Calculated properties

| Formula | Space group | System | Method | Result | expt. |
|---|---|---|---|---|---|
| TiNbZnSn | Pmmm, No. 47 | Sn_Ti⁰ defect, periodic cell with 32 atoms | HSE06 hybrid DFT | D(E) averaged from about 0.4 eV below to about 0.4 eV above EF 0.362 states/eV per atom | - |
| NaCl-type CeSb | - | - | PBEsol+SOC | D(E) averaged from about 0.2 eV below to about 0.2 eV above EF 4.657 states/eV per atom; largest single-site spin moment (m_max) 0.636 μ_B; magnitude of the largest atomic orbital magnetic moment 0.731 μ_B | ordered moment = 2.06 μB (for Ce) |